Q: What does DFT-HSE06 give for MgZnS2 [Pna21]?
A: The cell volume per atom is 21.4 Å3/atom.

Task: estimate the DFT-r2SCAN result for tetragonal I2 Mn2 Se1 [I4̄m2, No. 119].
Answer: cell volume per atom 34.0 Å3/atom

Task: estimate the DFT-r2SCAN result for tetragonal Cu2 O4 P1 [I4̄2m, No. 121].
Answer: cell volume per atom 11.7 Å3/atom

Q: What does r2SCANh give for rhombohedral Cd₄Ga₃Al₅S₁₆ (cadmium gallium aluminum sulfide) [R3̄m, No. 166]?
A: The cell volume per atom is 19.7 Å3/atom.

Q: What does optB86b-vdW give for IrSeI [F-43m]?
A: The cell volume per atom is 27.0 Å3/atom.

Task: estimate the r2SCAN+rVV10 result for monoclinic Bi25 Cl27 O24 [Pm, No. 6] (without spin polarization).
Answer: cell volume per atom 21.6 Å3/atom

Task: estimate the DFT-PBE result for tetragonal CoTaO₄ (cobalt tantalum oxide) [I4₁md, No. 109].
Answer: cell volume per atom 10.5 Å3/atom

Q: What does r2SCAN+U give for K2Mn3F12 [C222]?
A: The cell volume per atom is 14.7 Å3/atom.

Q: What does HSE06+D3 give for trigonal Ag1 I1 O6 Zr1 [P312, No. 149]?
A: The cell volume per atom is 13.8 Å3/atom.

Task: estimate the r2SCAN+rVV10 result for orthorhombic Ge1 Si1 Y1 [Cmcm, No. 63].
Answer: cell volume per atom 20.6 Å3/atom

Task: estimate the DFT-r2SCAN result for Ca2Hf3Ta2O13 [P1].
Answer: cell volume per atom 11.5 Å3/atom

Task: estimate the DFT-r2SCAN result for Ni2CoGaSe4 [Cm].
Answer: cell volume per atom 20.9 Å3/atom

Task: estimate the DFT-r2SCAN result for hexagonal Ba1 C1 Cd1 F2 O3 [P6₃/m, No. 176].
Answer: cell volume per atom 13.4 Å3/atom

Task: estimate the DFT-r2SCAN result for rhombohedral BaPdF₆ (barium palladium fluoride) [R3̄, No. 148].
Answer: cell volume per atom 14.1 Å3/atom

Task: estimate the vdW-DF3-opt2 result for monoclinic Cu1 O4 P1 [C2/c, No. 15].
Answer: cell volume per atom 12.4 Å3/atom

Q: What does DFT-r2SCAN give for KBS2O8 [I-4]?
A: The cell volume per atom is 13.0 Å3/atom.

Task: estimate the r2SCAN+rVV10 result for triclinic KRu₃O₆ (potassium ruthenium oxide) [P1̄, No. 2].
Answer: cell volume per atom 14.1 Å3/atom

Q: What does DFT-PBE give for hexagonal Yb-Au compound Yb₇Au₃ [P6₃mc, No. 186]?
A: The cell volume per atom is 29.3 Å3/atom.
When Yb7Au3 (P63mc) is measured, the volume is 30.34 Å³/atom (diffraction).

Task: estimate the DFT-r2SCAN result for γ-CsPbI₃.
Answer: cell volume per atom 48.8 Å3/atom
When it is measured, the volume is 44.51 Å³/atom (295 K, diffraction).

Task: estimate the DFT-r2SCAN result for ZrSe2S [P21/m].
Answer: cell volume per atom 23.6 Å3/atom

Task: estimate the DFT-PBE result for hexagonal CsLaO₂ (cesium lanthanum oxide) [P6₃/mmc, No. 194].
Answer: cell volume per atom 21.5 Å3/atom

Q: What does HSEsol give for Cs2Pd3Se4 [Fmmm]?
A: The cell volume per atom is 28.5 Å3/atom.

Q: What does r2SCAN+rVV10 give for rhombohedral K₂YScSe₄ (potassium yttrium scandium selenide) [R3̄m, No. 166]?
A: The cell volume per atom is 27.1 Å3/atom.

Task: estimate the r2SCAN+D4 result for trigonal Ge1 I2 Y2 [P3̄m1, No. 164].
Answer: cell volume per atom 33.1 Å3/atom